Simulation summary

According to hybrid DFT (HSE06), NbBaP₂O₈ [C2/m] ([100] axis strained uniaxially by +2.25%) (remark: doubtful: a missing or small moment may come from starting with too little spin, or none) has an average DOS within approximately ±0.4 eV of the Fermi level of 0.167 states/eV per atom. At the DFT-PBEsol level, MnP-type WP [Pnma] ((001) biaxial strain, ε = +4.5%) shows an average volume per atom of 15.0 Å^3/atom. When unstrained WP (Pnma) is measured, the volume is 14.39 Å³/atom (diffraction). At the MS2 level, InScS₂ [R3̄m] ((0001) biaxial strain, ε = -1.5%) shows a calculated minimum direct band gap of 1.534 eV. At the HISS level, orthorhombic SnTi₃ shows an average volume per atom of 17.4 Å^3/atom.